Calculated properties

With rev-vdW-DF2, we obtain for alpha-tin monoxide a mean atomic volume of 18 Å³/atom. Measurements on SnO (P4/nmm) find a volume of 17.46 Å³/atom (diffraction).

Calculations on In2GaAlO6 (space group R3) with SevenNet-l3i5 (machine-learned potential) yield a mean atomic volume of 11 Å³/atom.

Calculations on Cs2TlPb3I9 (space group P-3m1, trigonal) with PET-OMAD-S (machine-learned potential) yield a mean atomic volume of 48 Å³/atom.

With r²SCAN+D3(BJ), we obtain for Ga6Se5S (space group Cm, monoclinic) a mean atomic volume of 24 Å³/atom.

With GGA-PBEsol, we obtain for NaLiNb2Se6 (space group R3, rhombohedral) a mean atomic volume of 23 Å³/atom.

Calculations on MgAl2CGe (space group P3m1, trigonal) with BLYP yield a mean atomic volume of 17 Å³/atom.

Calculations on indium fluoride (InF3) (space group Pm-3m, cubic) with PET-MAD-S 1.6 (machine-learned potential) yield a mean atomic volume of 18 Å³/atom. Experimentally, InF3 (R-3c) has a volume of 15.19 Å³/atom (diffraction).

Calculations on TiSiO4 (space group Cmcm) with GGA-PBEsol yield a mean atomic volume of 11 Å³/atom.

With MACE-MPA-0 (machine-learned potential), we obtain for Au2Ga2SbBi3 (space group Pm) a mean atomic volume of 27 Å³/atom.

Calculations on ordered Sn0.25Si0.25Ge0.5 (space group Pmm2, orthorhombic) ((010)-plane biaxial strain: -2%) with GFN1-xTB (tight binding) yield a mean atomic volume of 25 Å³/atom.

Calculations on ordered Ga0.75Al0.25N (space group P3m1, trigonal) (at 5 GPa) with PET-MAD-S 1.6 (machine-learned potential) yield a mean atomic volume of 11 Å³/atom.

With SevenNet-l3i5 (machine-learned potential), we obtain for D022 MoAl3 (+1.6% strain applied along the [110] axis) a mean atomic volume of 15 Å³/atom. Measurements on unstrained MoAl3 (Cm) find a volume of 15.11 Å³/atom (diffraction).